Simulation summary

crystal, space group, measured, theory, remark, maximum zone-center phonon frequency (no LO-TO splitting) [cm^-1]
BaBi6O4(PO4)4, P-1, -, DFT-HSE06, without LO-TO splitting, 1069
Mg4Ti3O10, C2, -, DFT-HSE06, without LO-TO splitting, 768
MgZr2O5, Cmcm, -, DFT-HSE06, without LO-TO splitting, 736
Gd2O2(SeO4), C2/c, -, DFT-r2SCAN, without LO-TO splitting, 882
LaTaO4, C2/c, "LaTaO4 (P21/c): highest zone-centre phonon = 832 cm⁻¹ (polycrystal, 97.5% dense, infrared reflectivity fit)", HSEsol, without LO-TO splitting, 821
Ca2HfZrO6, P21/c, -, DFT-r2SCAN, without LO-TO splitting, 782
SrCdB2O5, C2/c, -, DFT-r2SCAN, without LO-TO splitting, 1423
Cd14GeTe16, Pmm2, -, r2SCAN+rVV10, without LO-TO splitting, 235
A-type Y2O3, -, "Y2O3 (Ia-3): highest zone-centre phonon = 592 cm⁻¹ (powder, Raman)", DFT-r2SCAN, without LO-TO splitting, 504
V3(PO4)2, P21/c, -, DFT-HSE06, without LO-TO splitting, 1154
ThZr2O6, C2/m, -, DFT-HSE06, without LO-TO splitting, 729
Lu3Sc2Ga3O12, Ia-3d, -, DFT-r2SCAN, without LO-TO splitting, 749